DFT results

TaVCr4Ga2 (I4/mmm, #139) by DFT (PBEsol) (remark: doubtful) → elastic constant C13 148.8 GPa, elastic constant C33 276.0 GPa, elastic constant C44 133.3 GPa, largest spin moment on one atom 1.199 μB, Poisson's ratio (Hill average) 0.277, longitudinal speed of sound in a polycrystal 5.726 km/s
CaZn2Ga4 (I4/mmm, #139) by r2SCAN+SOC → formation energy -0.2 eV per atom
TaNb2Si2C5 (P3m1, #156) by MS-PBEl → formation energy 0.0 eV per atom
L12 Pt3Ni (Pm-3m, #221), +4.5% shear strain between [110] and [001] by vdW-DF-C09 → density of states within about 0.2 eV of the Fermi level 1.582 states/eV per atom, mean Fermi velocity 2.935 10⁵ m/s, spin polarisation near the Fermi level -43.26 %, largest spin moment on one atom 0.712 μB, shear stress 5.862 GPa
CsNbO3 (R3m, #160) by hybrid DFT (HSE06) → volume 15 Å³ per atom; vs experiment: CsNbO3 (P21/c): volume = 18.67 Å³/atom (diffraction)
In2GaAlSbP3 (P1, #1) by DFT (r2SCAN) → electron effective mass 0.13 electron masses
RbKBi2F8 (C2/m, #12) by DFT (r2SCAN) (remark: without LO-TO splitting) → highest zone-center phonon 428 cm⁻¹
TiSnS4 (P-3m1, #164), +2.25% biaxial strain in the (0001) plane by r2SCAN+D3(BJ) → strain normal to the (0001) plane -1.486 %
ordered SrSe0.5Te0.5 (R-3m, #166) by DFT (PBEsol) (remark: without LO-TO splitting) → highest zone-center phonon 157 cm⁻¹
AuAgIn3Sn (Pmm2, #25), at 4.5 GPa by PET-MAD-S 1.6 (machine-learned potential) (remark: without LO-TO splitting) → highest zone-center phonon 165 cm⁻¹
W3Rh5 (Amm2, #38) by DFT (r2SCAN) → formation energy -0.2 eV per atom
1T-PdSe2 by r2SCAN+D3(BJ) → lattice constant a 3.747 Å, lattice constant c 4.868 Å, density 7.415 g/cm³, mean distance to the nearest neighbour 2.521 Å; vs experiment: PdSe2 (distorted pyrite-type orthorhombic, Pbca): density = 6.77 g/cm³
chalcopyrite CuBTe2 by DFT (LDA) → lowest optical phonon at the zone centre (negative if imaginary) 71.90 cm⁻¹
Nb2AuC (P6_3/mmc, #194) by DFT (r2SCAN) → volume 15 Å³ per atom
chalcostibite CuSbS2 (Pnma), at 6 GPa by DFT (PBEsol) → lowest optical phonon at the zone centre (negative if imaginary) 24.12 cm⁻¹, mean lattice thermal conductivity at 300 K 4.026 W/(m K), mean lattice thermal conductivity at 300 K with a single isotope of each element 4.046 W/(m K); vs experiment: CuSbS2 (Pnma) at ambient pressure: thermal conductivity = 1.5 W/(m K) (300 K)
CdAlB4 (Immm, #71) by DFT (r2SCAN) → volume 10 Å³ per atom
DyIrSi3 (I4mm, #107) by PBEsol+U+SOC → calculated band gap 0.0 eV
rocksalt GaN (Fm-3m, #225), -2% biaxial strain in the (111) plane by hybrid DFT (HSE06) (remark: without LO-TO splitting) → highest zone-center phonon 305 cm⁻¹; vs experiment: unstrained GaN (F-43m): highest zone-centre phonon = 552 cm⁻¹
MgPtPdAl (F-43m, #216) by HSEsol → volume 15 Å³ per atom
ZrZnPb2 (P4/mmm, #123), at 1.5 GPa by hybrid DFT (HSE06) (remark: without LO-TO splitting) → highest zone-center phonon 164 cm⁻¹
Ir3In (Pm-3m), on the lattice of Pt3In by SG4 (remark: without LO-TO splitting) → highest zone-center phonon 189 cm⁻¹
KLaTi2O6 (Imm2, #44) by BEEF-vdW → electron effective mass 1.02 electron masses
LaSrMgIn (F-43m, #216) by PET-OMat-S (machine-learned potential) → shear modulus (Hill average) 17.15 GPa, Young's modulus (Hill average) 43.64 GPa, elastic constant C11 41.89 GPa, elastic constant C12 26.88 GPa, elastic constant C44 29.54 GPa, Poisson's ratio (Hill average) 0.272
Ba2SrMn2O8 (R-3m), +1.5% biaxial strain in the (0001) plane, other dimensions held by r2SCAN+rVV10 → magnetic moment 0.3 μB per atom